Calculated properties

1. Ba2TaN3 (C2/c): r2SCAN+rVV10 volume 19.9 A^3/atom
2. Nb11Al4 (P2/m): DFT-r2SCAN volume 17.4 A^3/atom
3. Y3Ni4As4 (Immm): DFT-r2SCAN volume 16.5 A^3/atom
4. Ba2CrWO6 (I4/mmm): r2SCAN+U volume 13.0 A^3/atom
5. Ir2NbAl (I4/mmm): DFT-r2SCAN volume 15.0 A^3/atom
6. BaCu4Ge2 (R-3m): DFT-r2SCAN volume 18.0 A^3/atom
7. Pd5Ga3 (Pbam): DFT-r2SCAN volume 14.6 A^3/atom; vs lab value: volume 14.35 Å³/atom (diffraction)
8. Sr2LaAu3 (Cmmm): DFT-r2SCAN volume 27.3 A^3/atom
9. Ru3Ir5 (I-4m2): DFT-r2SCAN volume 13.9 A^3/atom
10. Ga2Si2O7 (C2/c): DFT-r2SCAN volume 11.0 A^3/atom
11. Ge2ON2 (Cmc21): r2SCAN+rVV10 volume 13.6 A^3/atom; vs lab value: volume 13.68 Å³/atom (diffraction)
12. HgGaSbTe (R3m): DFT-HSE06 volume 31.9 A^3/atom
13. AgZnGaSe3 (Cm): r2SCAN+rVV10 volume 23.8 A^3/atom
14. CaMg14CrO16 (Pmmm): DFT-HSE06 volume 9.7 A^3/atom
15. Fe3B4 (Immm): DFT-r2SCAN volume 7.7 A^3/atom
16. Bi (P6/mmm): DFT-r2SCAN volume 33.1 A^3/atom; vs lab value: Bi (R-3m): volume 35.38 Å³/atom (diffraction)